Benchmark for GaMo4Se8 (Imm2)

### Volume
| source | value | notes |
|---|---|---|
| expt. | 20.20 Å³/atom | 35 K, diffraction |
| expt. | 20.20 Å³/atom | 2 K, diffraction |
| expt. | 20.20 Å³/atom | 30 K, diffraction |
| r2SCAN meta-GGA | 20.72 Å³/atom | calculated |
| DFT (PBE) | 20.95 Å³/atom | calculated |